First-principles data

According to DFT-PBE, Cd2HgZn2SeS4 (Cm) has a formation energy of -0.57 eV per atom. At the PET-OMAD-S (machine-learned potential) level, Pt3W (I4/mmm) shows a formation energy of -0.26 eV per atom. At the DFT-PBE level, Zn3Cd2MgO6 (Pm) shows a formation energy of -1.37 eV per atom. At the PBEsol+D3(BJ) level, In2Ga4Se3S3 (Cm) (remark: doubtful: it includes the strain energy of another functional's geometry) shows a formation energy of -0.57 eV per atom. At the DFT-PBE level, GaInCdSe4 (I-4) shows a formation energy of -0.60 eV per atom. At the rSCAN level, BiSbSe3 (Cc) (remark: doubtful: it includes the strain energy of another functional's geometry) shows a formation energy of -0.26 eV per atom. According to PET-OMat-S (machine-learned potential), PtGa4 (Ccce) (remark: doubtful: it relaxed to a cell whose proportions differ from the given one's by over 8%) has a formation energy of -0.30 eV per atom. At the MACE-MPA-0+D3(BJ) (machine-learned potential) level, Sc2TaNbO8 (Cm) shows a formation energy of -3.28 eV per atom. According to PET-OMat-S (machine-learned potential), PtCoGeSi (P21) has a formation energy of -0.30 eV per atom. At the DFT-PBEsol level, MoWSi4 (Cmmm) shows a formation energy of -0.52 eV per atom. According to optB88-vdW, MgSiAsP (I212121) has a formation energy of -0.41 eV per atom. At the DFT (LDA) level, InAlGaScO6 (R3) shows a formation energy of -2.78 eV per atom. According to PET-OMAD-S (machine-learned potential), MoSTe (P3m1) (remark: doubtful: it includes the strain energy of another functional's geometry) has a formation energy of -0.56 eV per atom. According to PW91, Pd2TeS3 (P21) (remark: doubtful: it includes the strain energy of another functional's geometry) has a formation energy of -0.13 eV per atom. At the r²SCAN+rVV10 level, Ti2PbCaO5S (Amm2) shows a formation energy of -2.74 eV per atom. Experiment gives TaLiO3 (R3c) a formation enthalpy of -1416 kJ/mol (rhombohedral, powder, 298 K, oxide melt solution calorimetry with thermochemical cycle). At the DFT-PBE level, ferroelectric TaLiO3 (remark: doubtful: it includes the strain energy of another functional's geometry) shows a formation energy of -2.71 eV per atom. According to PET-OMat-S (machine-learned potential), VNiTe4 (P21/m) has a formation energy of -0.26 eV per atom. According to MACE-MPA-0 (machine-learned potential), SnGe2Si3N8 (Pm) has a formation energy of -0.50 eV per atom. In experiments on TiO (C2/m), the formation enthalpy is -2.812 eV/atom (monoclinic, 298 K). According to DFT (LDA), monoclinic TiO has a formation energy of -2.97 eV per atom. In the lab, BaH2 (Pnma) shows a formation enthalpy of -0.617 eV/atom (298 K). According to optB88-vdW, BaH2 (Pnma) (remark: doubtful: it includes the strain energy of another functional's geometry) has a formation energy of -0.63 eV per atom. At the MACE-MPA-0+D3(BJ) (machine-learned potential) level, CdMg5SeTe5 (Cm) shows a formation energy of -0.79 eV per atom. According to LAK, TiSiO4 (Cmmm) (remark: doubtful: it includes the strain energy of another functional's geometry) has a formation energy of -3.05 eV per atom. At the DFT-PBE level, Ga3In3As2P3Sb (Pm) shows a formation energy of -0.23 eV per atom. When GaAs (F-43m) is measured, the formation enthalpy is -71 kJ/mol (298 K). At the WC level, wurtzite GaAs (P63mc) (remark: doubtful: it includes the strain energy of another functional's geometry) shows a formation energy of -0.32 eV per atom. At the DFT-PBE level, a 2D sheet of SnZrN2Cl2 shows a formation energy of -0.95 eV per atom. According to rev-vdW-DF2, Sn2SeTe (P21/m) has a formation energy of -0.37 eV per atom. At the DFT (LDA) level, W2Nb2S3Se5 (P3m1) (remark: doubtful: it includes the strain energy of another functional's geometry) shows a formation energy of -0.86 eV per atom. According to r²SCAN+D3(BJ)-ATM, NbTa5O15 (P1) (remark: doubtful: it includes the strain energy of another functional's geometry) has a formation energy of -3.00 eV per atom. At the PBE+D3 level, Ga4RbCs3S8 (C2) shows a formation energy of -1.27 eV per atom. At the PET-MAD-S 1.6 (machine-learned potential) level, Na3ClI2 (P-3m1) shows a formation energy of -1.75 eV per atom. At the PET-MAD-S 1.6+D3(BJ) (machine-learned potential) level, a 2D sheet of AlGaTe2 (P3m1) (layer count 1) shows a formation energy of -0.39 eV per atom. Experiment gives PtI2 (phase not stated) a formation enthalpy of -17.15 kJ/mol (298 K). At the DFT-PBEsol level, beta-PtI2 (P21/c) shows a formation energy of -0.35 eV per atom.